In experiments on Al (Fm-3m), the mean surface energy is 1.1 J/m² (300 K, approximate).
Q: What does MACE-MPA-0 (machine-learned potential) give for hcp Al(10-10) surface (12.3 Å thick film)?
A: The γ_surf is 0.77 J/m^2.

Q: What does PBE give for V6CdGe in Pm-3?
A: The volume is 14.4 Å³/atom.

Task: estimate the SCAN result for MoWS2Te2 in Cm.
Answer: conduction-band effective mass 0.55 m0

Q: What does PBE give for the (100) surface of NaMnP in P4/nmm (3.8 Å film)?
A: The γ_surf is 0.87 J/m^2.

Q: What does PW91 give for Mo5Ta(010) surface in Cmmm (20.2 Å thick film) (remark: doubtful: it includes the strain energy of another functional's geometry)?
A: The γ_surf is 2.92 J/m^2.

Task: estimate the PBEsol result for ReBaO3 in P6_3/mmc.
Answer: E_form -1.98 eV/atom

Task: estimate the r2SCAN result for In3TlS4 in I-42m.
Answer: calculated energy gap 0.46 eV

Task: estimate the MS2 result for a neutral S interstitial in ZrSnS3Se in P3m1 (24-atom cell, from the pure elements) (remark: doubtful: it includes the strain energy of another functional's geometry).
Answer: formation energy E_f 1.17 eV

Experiment gives In2S3 (I41/amd) a formation enthalpy of -360 kJ/mol (298 K, thermochemical tables).
Task: estimate the r2SCAN result for In2S3 in P61 (remark: doubtful: it includes the strain energy of another functional's geometry).
Answer: E_form -0.74 eV/atom

Q: What does PBEsol give for In2SiGeO7 in Cm?
A: The conduction-band effective mass is 0.30 m0.

Task: estimate the PBE result for a neutral S vacancy (next to 3 Ga) in a sheet of InGaS2 (36-atom cell, from the pure elements).
Answer: formation energy E_f 2.98 eV

Q: What does revPBE give for CuPt-ordered GaAs0.5Sb0.5(11-20) surface in R3m (8.3 Å thick film)?
A: The ionization energy is 4.51 eV.

Q: What does PBE give for MoWTa in Fmm2?
A: The electronic density of states near the Fermi level (within about 0.2 eV) is 0.493 states/eV per atom and the Fermi velocity averaged over the Fermi surface is 7.450 10⁵ m/s.

Q: What does PBEsol give for BiInIr(110) surface in F-43m (6.8 Å thick film)?
A: The electronic density of states near the Fermi level (within about 0.2 eV) is 0.653 states/eV per atom.

Q: What does PW91 give for a (10-10) slab of MoTiN2 (slab thickness of about 7 Å)?
A: The work function Φ is 4.25 eV.

Task: estimate the PBEsol result for GaTi2(10-10) surface in P6_3/mmc (11.6 Å thick film).
Answer: work function Φ 3.91 eV

Task: estimate the PBE result for 3C-SiC(110) surface in F-43m (10.8 Å thick hydrogen-passivated film).
Answer: surface energy γ relative to the bulk crystal and gas-phase H2 -0.081 J/m^2

Measurements on MoS2 (2H monolayer, P63/mmc) find an ionisation energy of 6.02 eV (monolayer, UPS).
Q: What does HSE06@PBE give for an ultrathin sheet of 3R-MoS2 (4-layer stack) (remark: doubtful)?
A: The ionization energy is 5.46 eV.

Task: estimate the PBE result for an ultrathin sheet of HfSSe.
Answer: mean in-plane stiffness (2D Young's modulus) 71.80 N/m

In the lab, undoped Ga2CoO4 (spinel, Fd-3m) shows a band gap of 3.55 eV.
Task: estimate the HSE03 result for an Al atom occupying a Co lattice site in Ga2CoO4 in I4_1/amd (1/4 substitution) (remark: doubtful: the moment doesn't fit the electron count, so bands are partly filled on this k-mesh).
Answer: calculated widest band gap in the vicinity of the Fermi level 1.251 eV, calculated E_gap (HOMO-LUMO) 0.000 eV, total magnetic moment per cell 3.497 Bohr magnetons and highest spin moment of any atom 2.707 Bohr magnetons

Q: What does PBE give for a neutral Sc antisite on the In site in InZnScO4 in R3m (28-atom supercell)?
A: The average nearest-neighbor outward relaxation at the defect site is -0.050 Å and the displacement d_max of the most displaced host atom is 0.058 Å.

Q: What does revPBE give for Pb4Tl3CsBr12 in Pm?
A: The calculated energy gap is 2.77 eV.

Task: estimate the LDA result for I substituting for Te in W3MoSe6Te2 in Pmm2 (1 in 4) (remark: doubtful: it includes the strain energy of another functional's geometry).
Answer: substitution energy E_sub 0.62 eV

Q: What does PBE+D3(BJ) give for a sheet of NbMo2S3Se3 in Cm (1 layer)?
A: The calculated energy gap is 0.00 eV.